- Pt3NiGe2Si2 [Pm]: PBEsol density of states within about 0.2 eV of the Fermi energy 0.276 states/eV per atom
- InGa2AlO6 [R3, no. 146]: PBEsol (remark: doubtful) hole effective mass mh* harmonically averaged over directions 1.504 mₑ
- HfMoN2 [P-6m2, no. 187]: PET-OMat-S (machine-learned potential) (remark: without LO-TO splitting) top zone-centre optical mode 561 cm⁻¹
- W2TaMoP4 [P-6m2, no. 187]: r²SCAN+rVV10 (remark: doubtful: it includes the strain energy of another functional's geometry) enthalpy of formation -0.64 eV/atom
- gallium nitride (GaN) [P-6m2, no. 187]: LDA density of states within about 0.2 eV of the Fermi energy 0.282 states/eV per atom, mean magnitude of the group velocity on the Fermi surface 4.977 10⁵ m/s
- Si4Ge3Sn [Pm, no. 6], biaxially strained by +1% in the (001) plane: PBEsol average volume per atom 22.9 Å³ per atom
- Fe2PtPd2Ni3 [Pmm2, no. 25]: PET-OMat-S (machine-learned potential) lowest zone-centre optic mode frequency (negative when imaginary) 101.5 cm⁻¹
- SiGe [P3m1], -2% uniaxial strain along [0001]: GW (G0W0@PBE) theoretical lowest direct band-gap energy E_dir 1.146 eV
- Al3PAsSb [P3m1, no. 156]: LDA enthalpy of formation -0.36 eV/atom
- Zn2HgS2Se [Cm, no. 8]: LDA average volume per atom 21.3 Å³ per atom
- WMoS2Se2 [P-6m2, no. 187]: PBE+D3(BJ) me* 0.50 mₑ
- tin disulfide (SnS2), two-dimensional structure: PET-OMat-S (machine-learned potential) enthalpy of formation -0.39 eV/atom
- GeSi3 [R3m], +0.75% biaxial strain in the (0001) plane: GFN1-xTB (tight binding) lowest zone-centre optic mode frequency (negative when imaginary) 79.66 cm⁻¹
- AgLi3H8N4 [I-4, no. 82], biaxially strained by -1.5% in the (001) plane: PBEsol energy difference ΔE with respect to the unstrained lattice 0.957 meV/atom, mean biaxial stress (tension positive) -0.892 GPa
- W2MoSi6 [C222], -3.6% biaxial strain in the (010) plane, other dimensions held: PW91 theoretical band gap 0.00 eV
- Sc2TaNbN4 [P-6m2], P-6m2 order with 20% unlike pairs: PET-OMAD-S (machine-learned potential) Hill shear modulus 153.0 GPa, Young's modulus E in the Hill approximation 381.5 GPa, c11 451.5 GPa, c12 146.8 GPa, c13 145.2 GPa, c33 484.5 GPa
- GeSiO4 [Cmmm], -1% uniaxial strain along [001]: PBEsol distance from oxygen to the furthest atom in its first coordination sphere 1.934 Å, average lateral strain 0.329 %
- Ga2AlSb3 [I-4m2, no. 119]: r2SCAN me* 0.05 mₑ
- YScSi2O7 [C2], -0.5% biaxial strain in the (001) plane: PBE theoretical lowest direct band-gap energy E_dir 4.837 eV
- Sr2FeMoO6 [Fm-3m], at 4.5 GPa: PBE average volume per atom 12.3 Å³ per atom [lab value: Sr2FeMoO6 (I4/mmm) at ambient pressure: volume = 12.28 Å³/atom (diffraction)]
- NbCo2Pt [P4/mmm, no. 123], uniaxial strain ∥ [110]: +1%: PBEsol density of states within about 0.2 eV of the Fermi energy 0.548 states/eV per atom, mean magnitude of the group velocity on the Fermi surface 3.050 10⁵ m/s, electron spin polarization in an energy window around EF -34.67 %, maximum site-projected spin moment 0.448 Bohr magnetons, energy difference ΔE with respect to the unstrained lattice 1.430 meV/atom, uniaxial stress (tension positive) 3.656 GPa
- Sr3CaSe4 [Cmmm, no. 65]: PBE lowest zone-centre optic mode frequency (negative when imaginary) 68.11 cm⁻¹
- GeSi2O6 [C2, no. 5]: HSE06 theoretical band gap 6.31 eV
- WTiO4 [Cmmm, no. 65]: PET-OMat-S (machine-learned potential) (remark: doubtful: it relaxed to a cell whose proportions differ from the given one's by over 8%) lowest zone-centre optic mode frequency (negative when imaginary) -279.3 cm⁻¹
- lanthanum ferrite (LaFeO3) [R-3c, no. 167]: PBEsol average volume per atom 11.2 Å³ per atom [lab value: LaFeO3 (Pnma): volume = 12.11 Å³/atom (diffraction)]
- VNb2CN2 [I4mm, no. 107]: MACE-MPA-0 (machine-learned potential) c44 80.75 GPa, Poisson's ratio (Hill) 0.322, polycrystalline longitudinal sound velocity 7.572 km/s, aggregate shear-wave velocity VS 3.879 km/s, Debye temperature derived from elastic moduli 590.0 K
- Fe2PdMn [P3m1, no. 156]: PET-OMat-S (machine-learned potential) (remark: not the ground state) enthalpy of formation 0.10 eV/atom
- antiperovskite La3InN: PBEsol average volume per atom 26.4 Å³ per atom [lab value: volume = 26.96 Å³/atom (diffraction)]
- WGeSi [Pm], -2% biaxial strain in the (001) plane: PBE lattice parameter a 4.564 Å, b 4.558 Å, c-axis lattice parameter 8.130 Å, theoretical density 11.17 g/cm^3, mean distance to the closest neighbouring atom 2.612 Å, shortest Ge–neighbor distance in the first coordination shell 2.611 Å
- Hf2Sn2PI [P4mm, no. 99]: optB86b-vdW (remark: doubtful) density of states within about 0.2 eV of the Fermi energy 0.254 states/eV per atom
- Cu4In3GaO8 [P2/m, no. 10], at a pressure of 12 GPa: MACE-MPA-0 (machine-learned potential) average volume per atom 12.5 Å³ per atom
- NaFeV2O7 [P2/c, no. 13]: PBE+U enthalpy of formation -2.17 eV/atom